DFT results

PBEsol run on monoclinic InGaO3 finished: volume = 12.4 Å³ per atom [experiment: InGaO3 (P63/mmc): volume = 11.42 Å³/atom (diffraction)]
MS2 run on Mo1 W1 [Cmmm] (remark: doubtful: it includes the strain energy of another functional's geometry) finished: energy relative to the P21/m structure = -0.99 meV/atom
LDA run on Ca1 Fe1 H6 Mg1 [F-43m], ε_biax = +0.75% in the (110) plane finished: volume = 8.0 Å³ per atom
PBEsol run on LiOsCa2O6 [Fm-3m] finished: energy of formation = -2.04 eV per atom
PBE+D3(BJ) run on CuBiBr2I2 [P2/m], at 1.5 GPa (remark: doubtful) finished: mean electron mass = 0.45 electron masses
vdW-DF-C09 run on LaZn [Pm-3m] finished: energy of formation = -0.29 eV per atom [experiment: formation enthalpy = -60 kJ/mol (give or take 0.053, at 298 K, by solution calorimetry in tin)]
PBEsol run on Al1 Ga1 In2 Se6, nanosheet, in-plane strain: +1.5%, biaxial finished: ionization potential = 5.54 eV
PBE run on MgCdSe2 [R3m] finished: calculated smallest direct gap = 1.259 eV
LAK run on α-Sn [Fd-3m] finished: density of states within about 0.2 eV of the Fermi level = 0.035 states/eV per atom, shear modulus (Hill average) = 23.71 GPa, Young's modulus (Hill average) = 58.19 GPa, elastic constant C11 = 58.15 GPa, elastic constant C12 = 24.24 GPa, elastic constant C44 = 29.69 GPa [experiment: C11 = 69 GPa (gray tin, 300 K), C12 = 29 GPa (diamond), C44 = 36.2 GPa (inelastic neutron scattering); Sn (I41/amd): shear modulus = 18.4 GPa (cast); Sn (tetragonal (white tin), I41/amd): Young's modulus = 53 GPa]
PBEsol run on Co1 Ge1 Ni1 Si1 [P2_1/m] finished: volume = 12.3 Å³ per atom
PBEsol run on CsRbO [F-43m], -1.5% biaxial strain in the (001) plane, other dimensions held finished: static permittivity = 12.0
MACE-MPA-0 (machine-learned potential) run on Bi1 K1 Nb2 O6 [Fm-3m] finished: shear modulus (Hill average) = 63.70 GPa, Young's modulus (Hill average) = 168.3 GPa, elastic constant C11 = 273.0 GPa, elastic constant C12 = 98.44 GPa, elastic constant C44 = 51.48 GPa, Poisson's ratio (Hill average) = 0.321
PBE+D3(BJ) run on trigonal Se [P3_221], ε_biax = -3.6% in the (0001) plane finished: volume = 23.2 Å³ per atom [experiment: unstrained Se (P3121): volume = 27.26 Å³/atom (diffraction)]
PBEsol run on Fe2 Ni2 Pt1 [Cm] finished: lattice constant a = 8.421 Å, lattice constant b = 2.604 Å, lattice constant c = 6.270 Å, density = 11.92 g/cm³, mean distance to the nearest neighbour = 2.478 Å, β of the conventional cell = 120.8 °
EAM (force field) run on Fe5Co4Ni [Cmmm], +0.8% biaxial strain in the (001) plane finished: energy relative to the unstrained cell = 0.509 meV/atom, mean in-plane stress, positive in tension = 0.899 GPa
PBE run on Fe2 O14 P4 Sr1 [P-1], ferromagnetic order finished: lattice constant a = 4.889 Å, lattice constant b = 7.196 Å, lattice constant c = 8.034 Å, density = 3.361 g/cm³, mean distance to the nearest neighbour = 1.625 Å [experiment: Fe2 O14 P4 Sr1 (P-1): a = 4.795, b = 7.108, c = 7.83 Å (diffraction, on the paper's own axes)]
PBE run on As4 Br3 P3, nanosheet, uniaxially strained by +2.4% along a shortest lattice vector finished: calculated band gap = 0.71 eV
PBEsol run on C8 Si7 Sn1 [Pm], [010]–[100] shear strain: +3% finished: mean electron mass = 0.35 electron masses
GFN1-xTB (tight binding) run on wurtzite BeTe [P63mc] finished: bulk modulus = 88 GPa [experiment: BeTe (F-43m): bulk modulus = 66.8 GPa]
PBEsol run on In1 S1, nanosheet, ε_xx = +4.5%, other strain components zero, x ∥ shortest lattice vector finished: mean distance to the nearest neighbour = 2.524 Å, height between the outermost atoms = 5.060 Å, shortest distance from S to its first shell of neighbours = 2.524 Å, longest distance from S to its first shell of neighbours = 2.546 Å
r²SCAN run on Ga2AlAs3 [Imm2], +1.5% biaxial strain in the (001) plane, other dimensions held finished: calculated band gap = 1.19 eV
PBEsol run on Ba1 Bi1 Br1 O2 [I4mm], -2% [110] uniaxial strain finished: mean transverse strain = 0.522 %
PBE run on Cs2 F6 Mo1 Tl1 [Fm-3m] finished: mean electron mass = 0.60 electron masses
PBEsol run on Pt2 S7 Sr3 [C2/m], under an applied pressure of 1 GPa (remark: doubtful) finished: density of states within about 0.4 eV of the Fermi level = 0.476 states/eV per atom